{"formula": "Ni2Se", "sg": "No. 63", "xc": "r²SCAN", "volume [Å³/atom]": 16}
{"formula": "FeF2", "sg": "P42/mnm", "measured": "volume = 12.17 Å³/atom (diffraction)", "xc": "HSEsol", "volume [Å³/atom]": 12}
{"formula": "CaSnGeO5", "sg": "P-1", "xc": "r²SCAN", "shear modulus [GPa]": 57, "Young's modulus [GPa]": 146}
{"formula": "Ba2In7Ge", "sg": "No. 99", "xc": "r²SCAN with the coupling to phonons", "Sommerfeld coefficient γ in r2SCAN [mJ/(mol K²)]": 10.38}
{"formula": "defect chalcopyrite cadmium aluminum selenide", "xc": "TASK", "calculated excess of the least direct gap over the band gap in TASK [eV]": 0.00}
{"formula": "ZnAlON", "sg": "No. 29", "xc": "r²SCANh, of the electrons alone, at long wavelengths", "birefringence": 0.018, "refractive index": 1.984}
{"formula": "K2Er2B2TeO10", "sg": "No. 14", "xc": "r²SCAN", "density [g/cm³]": 5.66, "energy above competing phases [meV/atom]": -14}
{"formula": "NbRu6Al5", "sg": "Immm", "xc": "r²SCAN", "volume [Å³/atom]": 14}
{"formula": "PrMgPt", "sg": "No. 189", "xc": "Meep, on r²SCAN", "wire-grid extinction ratio at 248 nm [dB]": 22.9, "wire-grid transmittance at 248 nm [%]": 45}
{"formula": "NaDyPb6", "sg": "No. 123", "xc": "r²SCAN", "formation energy [eV/atom]": -0.3}
{"formula": "CsPbLaF6(001) surface", "sg": "No. 44", "xc": "r²SCAN", "surface energy [J/m2]": 0.3}
{"formula": "Nb5Cu4Si4(301) surface", "sg": "No. 87", "xc": "r²SCAN", "surface energy [J/m2]": 2.3}
{"formula": "HoCoGe3", "sg": "No. 107", "xc": "r²SCAN", "logarithmic mean energy of the phonons that couple in r2SCAN [meV]": 14.8, "product of λ and the phonons' mean square energy in r2SCAN [meV²]": 108}
{"formula": "Tl5As", "sg": "C2/m", "xc": "r²SCAN, with independent particles", "film's extinction coefficient k at 193 nm": 1.71, "film's refractive index n at 193 nm": 0.71, "thickness for an optical density of 3 at 193 nm [nm]": 68}
{"formula": "LaPtCuSn2", "sg": "No. 11", "xc": "r²SCAN", "magnetic moment [μB/atom]": 0.0}
{"formula": "B2 ScAg", "sg": "No. 221", "xc": "r²SCAN", "resistivity at 300 K [μΩ cm]": 20}
{"formula": "Ag2CdSiTe4", "sg": "No. 82", "case": "temperature: 600, bands: hse06, carriers: holes, doping: 19", "xc": "strained cells' levels (r²SCAN, without spin-orbit coupling)", "holes' deformation potential [eV]": 2.4}
{"formula": "Cu2BS3", "sg": "Cmc21", "xc": "Boltzmann equation in r²SCAN", "share of the lattice thermal conductivity that is tunnelling between modes at 300 K by the Boltzmann equation in r2SCAN [%]": 2.27, "mean width of the phonons, as a share of their frequency, at 300 K by the Boltzmann equation in r2SCAN [%]": 1.82}
{"formula": "Ba3Si2B6O16", "sg": "No. 2", "xc": "r²SCAN with the gap of HSE06, with independent particles", "film's extinction coefficient k at 532 nm": 0.00, "film's refractive index n at 532 nm": 1.69}
{"formula": "LiMg2Ag2", "sg": "No. 63", "xc": "r²SCAN, from the Fermi surface", "mean plasma frequency [eV]": 7.19}
{"formula": "TcIn", "sg": "No. 139", "xc": "r²SCAN+rVV10", "volume [Å³/atom]": 19}
{"formula": "CuAs3", "sg": "No. 59", "xc": "r²SCAN", "volume [Å³/atom]": 22}
{"formula": "B3 beryllium selenide", "measured": "density = 4.315 g/cm³ (sphalerite), cohesive energy = 725 kJ/mol (heats of formation)", "xc": "r²SCAN", "density [g/cm³]": 4.25, "energy above competing phases [meV/atom]": -939, "cohesive energy [eV/atom]": 4.10}
{"formula": "Sn2Te3", "sg": "No. 166", "xc": "Boltzmann equation in r²SCAN+rVV10", "remark": "without scattering by electrons; metallic, and in good metals electrons carry most of the heat; the lattice part leaves out scattering by electrons, so may be too high", "ratio of the lattice thermal conductivity in r2SCAN with dispersion forces at 300 K in the best direction to that in the worst": 2.97, "lattice thermal conductivity in r2SCAN with dispersion forces at 300 K in the worst direction [W/(m K)]": 0.77, "mean lattice thermal conductivity at 300 K by the Boltzmann equation in r2SCAN [W/(m K)]": 1.79}